crystal	space group	case	functional	remark	V/N [Å3/atom]	experiment
tetragonal AlAu6Pd	#123	-	MACE-MPA-0 (machine-learned potential)	-	17	-
tetragonal GaCd2CuS4	#121	-0.5% uniaxial strain along [001]	PBEsol	-	21	-
Nb2NiAl3	R-3m	-	PBEsol	-	15	-
SrB6	Pm-3m	-0.75% uniaxial strain along [110]	PET-OMat-S (machine-learned potential)	-	11	-
AlGaO3	C2/c	-	r2SCAN	-	10	-
tetragonal SrTe3	#113	-	vdW-DF3-opt2	-	32	-
orthorhombic Al5Ni6Si	#65	-	SevenNet-l3i5 (machine-learned potential)	-	12	-
rhombohedral WLa6O12	#148	-	PBEsol	-	16	-
chalcopyrite InAgSe2	#122	-	PBEsol	-	27	volume 27.27 Å³/atom (diffraction)
orthorhombic In4AgLiSr2Si2	#38	-	r2SCAN+SOC	-	24	-
rhombohedral TiSHCl	#160	-	CHGNet 0.3.0+D3(BJ) (machine-learned potential)	-	15	-
BaFeSb2O6	R3	-	r2SCAN	-	16	-
orthorhombic Ni6Pt4YLa	#71	no spin	PBEsol	-	15	-
tetragonal Pd5PtAs	#123	+1.5% biaxial strain in the (001) plane	PBEsol	-	15	-
cubic CoV	#221	-	PBEsol	-	12	-
tetragonal Al2RuIr2MnZr2	#115	-	r2SCAN	doubtful	16	-